Calculations on BiSbTe2O7 (C2/c, #15) with r2SCAN yield an orientationally averaged effective hole mass (harmonic average) of 1.375 m_0 and a total energy with respect to the C2-ordered phase of 6.900 meV atom⁻¹.
With RPA@PBEsol, we obtain for TaCo2In (P4/mmm, #123) (remark: doubtful: it includes the strain energy of another functional's geometry) a heat of formation of -0.09 eV atom⁻¹.
Calculations on AgInGeS4 (I-4, #82) with TASK yield an effective mass of electrons of 0.34 m_0.
Calculations on Ir3Co (I4/mmm, #139) with OFR2 yield a calculated band-gap energy of 0.00 eV.
With HSE06, we obtain for Na4K2I5Cl (C2/m, #12) an average nearest-neighbor distance at the 5-coordinate K site of 3.384 angstrom.
With rev-vdW-DF2, we obtain for Ti2ZrSnS8 (P2/m, #10) (lattice parameters set to Hf2ZrSnS8 values) a calculated band-gap energy of 0.00 eV.
With MACE-MPA-0 (machine-learned potential), we obtain for BaHgSi (P63/mmc, #194) an elastic constant C44 of 24.97 GPa, a Voigt-Reuss-Hill Poisson ratio ν_VRH of 0.247, a polycrystalline longitudinal sound velocity of 3.392 km s⁻¹, an isotropic aggregate V_S of 1.966 km s⁻¹ and a θ_D from the mean sound velocity of 209.4 K.
With PBEsol, we obtain for MgCdZnSe2S (P1, #1) (P1 ordering, 56% unlike pairs) an average volume per atom of 24.3 Å³/atom.
With SevenNet-l3i5 (machine-learned potential), we obtain for Ta2V3N5 (P-6m2, #187) an average volume per atom of 9.8 Å³/atom.
With PBEsol, we obtain for ordered Sn0.25Si0.75S2 (C2, #5) a heat of formation of -0.58 eV atom⁻¹.
With PBEsol, we obtain for Tl2CrFCl3 (Immm, #71) (remark: doubtful: it relaxed to a cell whose proportions differ from the given one's by over 8%) a heat of formation of -1.23 eV atom⁻¹.
Calculations on CoPdSi (P4/nmm, #129) with HSE06 (remark: doubtful: it includes the strain energy of another functional's geometry) yield a heat of formation of -0.44 eV atom⁻¹.
With PET-OMat-S (machine-learned potential), we obtain for CoNi5 (Amm2, #38) a lowest optical-branch frequency at the BZ center (negative for an imaginary mode) of 117.7 cm-1.
As measured, unstrained Ca3WO6 (P21/c) has a volume of 12.91 Å³/atom (diffraction). Calculations on double perovskite tricalcium tungstate ((100)-plane biaxial strain: +0.5%) with r2SCAN yield an average volume per atom of 13.0 Å³/atom.
With PBEsol, we obtain for ordered Cd0.5Mg0.5Se0.5Te0.5 (Pmn21, #31) an incompressibility of 43 GPa.
With LDA, we obtain for WMo2Se6 (P-6m2, #187) ((0001)-plane biaxial strain: +1.5%) a calculated band-gap energy of 0.89 eV.
With r2SCAN, we obtain for ordered Mg0.25Hg0.75Se0.75Te0.25 (Amm2, #38) an average volume per atom of 30.3 Å³/atom.
With r2SCAN+D3(BJ), we obtain for ScSbTe3 (Cmc21, #36) a heat of formation of -0.76 eV atom⁻¹.
Calculations on FrCsMnF5 (Pmmm, #47) (lattice parameters set to FrRbMnF5 values) with PBEsol (remark: doubtful) yield an orientationally averaged effective hole mass (harmonic average) of 2.097 m_0.
In the lab, unstrained ZrS3 (ZrSe3 type, P21/m) shows a smallest direct gap of 2.57 eV (single crystal, E perpendicular to b, optical absorption). With r2SCAN+rVV10, we obtain for ZrS3 (P21/m) (-0.75% uniaxial strain along [001]) a calculated direct band gap of 1.511 eV.
With r2SCAN, we obtain for K5CuAs2 (R-3m, #166) a heat of formation of -0.46 eV atom⁻¹.
Calculations on Nd2InNO3 (I4mm, #107) with HSE06 yield a net magnetic moment μ of 0.86 μ_B/atom.
With PBEsol, we obtain for Mn2Fe2PtNi3 (I4mm, #107) an average volume per atom of 11.4 Å³/atom.
When CO2 (Pa-3) at ambient pressure is measured, the volume is 14.82 Å³/atom (150 K, diffraction). Calculations on carbon dioxide (Pbcn, #60) (at 1 GPa) with HSE06+D3 yield an average volume per atom of 13.9 Å³/atom.